crystal & space group & system & method & remark & effective mass of electrons [m_0] & expt. \\
\hline
ordered In0.5GaAl0.5O3 & Cm & +2% axial strain in the [010] direction & DFT-r2SCAN & - & 0.28 & - \\
Zr2InRbO6 & I-42m & - & revPBE & - & 0.45 & - \\
ordered CeCd0.5Hg0.5O3 & R32 & +2.4% (11-20) biaxial strain & DFT-PBEsol & - & 2.78 & - \\
Ti2AlLiO6 & Pmm2 & P = 3 GPa & DFT (LDA) & doubtful & 2.25 & - \\
ordered Ga0.2Al0.8P & Imm2 & - & LAK & doubtful & 0.36 & - \\
T2-phase sodium niobate & - & +1% (100) biaxial strain & WC & - & 0.41 & - \\
PbAg2SbI & P3m1 & - & DFT (LDA) & doubtful: the gap is so narrow that the bands may be inverted & 0.21 & - \\
Sn4Si4Te9S3 & P1 & - & DFT (LDA) & - & 0.47 & - \\
SnSSe & - & 2D sheet & GLLB-SC & - & 0.37 & - \\
ordered CdS0.25Se0.5Te0.25 & Cm & - & DFT (LDA) & - & 0.06 & - \\
barium tetrafluorostannate & P4/nmm & -1.6% (001) biaxial strain & PBE+D3(BJ) & - & 0.64 & - \\
GaBa6N5 & P6_3/mcm & - & PBEsol+D3 & doubtful: the gap is so narrow that the bands may be inverted & 0.39 & - \\
B1 lithium bromide & - & - & DFT-PBE & - & 0.34 & - \\
YGaN2 & P3m1 & - & DFT-PBEsol & - & 0.14 & - \\
ordered Sc0.6In0.2Al0.2N & Cm & +1.2% (100) biaxial strain & DFT-PBEsol & - & 0.46 & - \\
sodium molybdate & Fd-3m & - & DFT-PBE & doubtful & 4.55 & - \\
ZrSi3O8 & P-4m2 & - & optB88-vdW & doubtful & 1.47 & - \\
ordered Al0.5Ga0.5N & P3m1 & - & MS2 & - & 0.23 & - \\
Sn4S7Se & P3m1 & +3% uniaxial strain along [0001] & PBE+D3(BJ) & - & 0.38 & - \\
GaN & P63/mmc & at 1.5 GPa & WC & - & 0.19 & GaN (wurtzite, P63mc) at ambient pressure: electron mass = 0.2 m_e \\
ordered PbZr0.5Ti0.5O3 & P4/mmm & P = 1.5 GPa & DFT-PBEsol & doubtful: the differences between the cells may be largely numerical noise or rounding & 0.75 & - \\
cubic perovskite lead zirconate & - & - & DFT-r2SCAN & - & 0.29 & - \\
AlScLa2O6 & I4/m & -0.8% (001) biaxial strain & DFT-PBE & - & 0.66 & - \\
Cu2GaScO4 & P-3m1 & - & PBE+U & - & 0.45 & - \\